Computed values

According to BLYP, Br2 Ti1 (space group P$\bar{3}$m1) (remark: it relaxed far from the starting structure) has a formation energy per atom of -1.14 eV atom⁻¹. In the lab, it shows a formation enthalpy of -402 kJ/mol (298.15 K).

At the HSEsol level, K3Mo10O30 (space group C2/m) shows an average volume per atom of 14.0 Å3/atom. As measured, K3Mo10O30 (C2/m) has a volume of 14.08 Å³/atom (diffraction).

At the r²SCAN+D3 level, Cu1 In1 Te2 (space group I$\bar{4}$2d) shows a bulk modulus B of 52 GPa. Measurements on it find a bulk modulus of 45.4 GPa.

According to HSEsol, L21 Rh$_{2}$MnGe has an a-axis lattice constant of 5.988 angstrom. In experiments on it, a = 5.993 Å (L21, 298 K).